formula & symmetry & case & functional & volume per atom [A^3/atom] & lab value \\
\hline
triclinic C₂H₇N₃O₂ & P1̄ & at 3 GPa & HSE06+D3(BJ) & 7.0 & C2H7N3O2 (P-1) at ambient pressure: volume = 7.98 Å³/atom (293 K, diffraction) \\
tetragonal SrScAlSe₄ & P4/nbm & - & MACE-MPA-0 (machine-learned potential) & 29.6 & - \\
In2BiSe & P4/mmm & - & HSE06 hybrid DFT & 27.8 & - \\
trigonal AgAlSe₂ (silver aluminum diselenide) & P3m1 & - & r2SCAN meta-GGA & 21.4 & AgAlSe2 (I-42d): volume = 23.83 Å³/atom (diffraction) \\
tetragonal HfCuSiAs & P4/nmm & - & r2SCAN meta-GGA & 15.8 & - \\
orthorhombic Ba₂PdGa₃ & Fmmm & - & GGA-PBEsol & 27.0 & - \\
trigonal W₃VS₆Se₂ & P3m1 & at 4 GPa & r2SCAN+D3(BJ)-ATM & 17.4 & - \\
L12 FePd₃ & Pm3̄m & -1.6% uniaxial strain along [110] & DFT-LDA & 13.5 & - \\